compound; space group; case; measured; theory; remark; result
tetragonal SbTe4; #124; -; -; PET-OMAD-S (machine-learned potential); -; cell volume per atom 30.9 A^3/atom
orthorhombic intermetallic IrAg2NiAl4; #25; -; -; SevenNet-l3i5 (machine-learned potential); without LO-TO splitting; highest phonon wavenumber at q = 0 (without LO–TO splitting) 339 1/cm
rhombohedral zirconium tungsten silicide Zr4WSi5; #166; under 2 GPa pressure; -; GGA-PBEsol; doubtful; average DOS within approximately ±0.2 eV of the Fermi level 0.387 states/eV per atom
Cd3Se2Te; P3m1; +2% biaxial strain in the (0001) plane; -; bond-order (force field); -; frequency of the lowest Γ-point optical mode (negative values denote imaginary frequencies) 47.15 1/cm
monoclinic AuGaSSe; #8; +0.5% isotropic strain within the (001) plane; -; PBE+D3(BJ); -; "mean magnitude of the group velocity on the Fermi surface 2.893 10⁵ m/s; E_strained − E_unstrained 0.399 meV atom⁻¹; direction-averaged in-plane stress σip (positive for tension) 0.649 GPa"
orthorhombic NaAlOSe; #25; -; -; MACE-MPA-0 (machine-learned potential); doubtful: it includes the strain energy of another functional's geometry; ΔHf -1.38 eV per atom
Si7C6Ge; R3m; at 8 GPa; -; GFN1-xTB (tight binding); -; cell volume per atom 12.2 A^3/atom
trigonal Cd3Hg3S5Se; #156; -; -; revPBE; doubtful: the gap is so narrow that the bands may be crossed or inverted; calculated direct gap Eg,dir 0.107 eV
Al4As3; R-3m; on the lattice of Sn4As3; -; DFT-LDA; doubtful; average DOS within approximately ±0.2 eV of the Fermi level 0.408 states/eV per atom
tetragonal zirconium vanadium carbide ZrVC2; #123; -; -; MACE-MPA-0 (machine-learned potential); -; ΔHf -0.47 eV per atom
SrC2-II; C2/c; -3% uniaxial strain along [001], other dimensions held; -; rSCAN; doubtful; harmonic mean of the directional hole effective masses 3.036 m_e
rock-salt VC; -; under 5 GPa pressure; VC (Fm-3m) at ambient pressure: volume 9.14 Å³/atom (diffraction); optB88-vdW; -; cell volume per atom 8.9 A^3/atom